Calculated properties

crystal & symmetry & functional & formation energy [eV/atom] & observed \\
\hline
In$_{3}$AgSe$_{5}$ & #1 & r2SCAN+rVV10 & -0.60 & - \\
Li2C2 & Immm & r2SCAN & -0.08 & formation enthalpy -59.4 kJ/mol (give or take 0.022, at 298 K, from the heat of hydrolysis) \\
TlPO4 & Cmcm & r2SCAN & -1.76 & - \\
VPS$_{4}$ & #12 & r2SCAN+rVV10 & -0.67 & - \\
Hf$_{3}$Sr$_{2}$S$_{8}$ & #12 & r2SCAN+rVV10 & -2.02 & - \\
RuScSr$_{2}$O$_{6}$ & #225 & r2SCAN & -2.77 & - \\
strontium sulfoapatite (Sr$_{10}$P$_{6}$O$_{24}$S) & - & r2SCAN & -3.13 & - \\
GaAg$_{2}$BSe$_{4}$ & #82 & r2SCAN & -0.33 & - \\
CoPTe & Pmn21 & r2SCAN & -0.24 & - \\
Ca2ZrTiGe2O10 & P-1 & r2SCAN & -2.92 & - \\
Bi$_{3}$Sr & #221 & r2SCAN+rVV10 & -0.51 & - \\
PdZnSr$_{2}$O$_{5}$ & #36 & r2SCAN & -1.92 & - \\
AuLaBaTe$_{3}$ & #63 & r2SCAN+rVV10 & -1.53 & - \\
GdNi2P2 & I4/mmm & r2SCAN & -1.07 & - \\
Sn$_{12}$SrRb$_{10}$ & #217 & r2SCAN & -0.41 & - \\
Cu$_{3}$AsSe$_{4}$ & #215 & r2SCAN & -0.18 & Cu3AsSe4 (I-42m): formation enthalpy -157.2 kJ/mol (298 K, EMF) \\